Simulation summary

compound; symmetry; system; functional; volume per atom [Å^3/atom]; observed
intermetallic Hf2Cu; I4/mcm, tetragonal; -; DFT (r2SCAN); 18; Hf2Cu (I4/mmm): volume = 18.64 Å³/atom (diffraction)
La2OsIrI; P-6m2; -; r2SCAN+rVV10; 29; -
CdPtO3 (cadmium platinum oxide); Cmcm, orthorhombic; -; DFT (r2SCAN); 11; -
LiCoTi2O6 (lithium cobalt titanium oxide); R3, rhombohedral; -; r2SCAN+rVV10; 9; -
BrNbSe; P63mc, hexagonal; -; r2SCAN+D4; 23; -
Nb2CoB2 (niobium cobalt boride); P4/mbm, tetragonal; -; DFT (r2SCAN); 11; -
Pb2TeO5; C2/c; -; r2SCAN+rVV10; 15; volume = 14.66 Å³/atom (diffraction)
MoPTe; R-3m; no spin; r2SCAN+D4; 21; -
Li2BC; R-3m; -; DFT (r2SCAN); 10; -
ZrNi3B2 (zirconium nickel boride); P6/mmm, hexagonal; -; DFT (r2SCAN); 10; -
KNa4Cl5; I4/m; -; DFT (r2SCAN); 24; -
orthorhombic plumbous fluoride; -; -; DFT (r2SCAN); 16; volume = 15.91 Å³/atom (diffraction)
La4Si3; I-43d; -; DFT (r2SCAN); 29; -
Cs2Ti2O5 (cesium dititanate); R-3m, rhombohedral; -; r2SCAN+rVV10; 19; -
CsMg2InBr6 (cesium magnesium indium bromide); P-6m2, hexagonal; -; DFT (r2SCAN); 32; -
TiP-type hafnium monophosphide; -; -; DFT (r2SCAN); 18; -
TaO2F (tantalum dioxide fluoride); P4/mmm, tetragonal; -; DFT (r2SCAN); 15; -
CaEr4Sn4Te11; P-1; -; DFT (r2SCAN); 34; -
P2S6Th; P42/m, tetragonal; -; HSE06+D3; 25; -
ZrHg; P4/mmm; -; DFT (r2SCAN); 21; volume = 20.65 Å³/atom (diffraction)
Rb2NaLu3F12 (rubidium sodium lutetium fluoride); P21/m, monoclinic; -; DFT (r2SCAN); 18; -
B3N3O4Si2; Cm, monoclinic; -; DFT (r2SCAN); 12; -
LuPdGe (lutetium palladium germanide); P-62m, hexagonal; -; DFT (r2SCAN); 19; -
SrGe3 (strontium germanide); Pm-3m, cubic; -; DFT-PBEsol; 21; -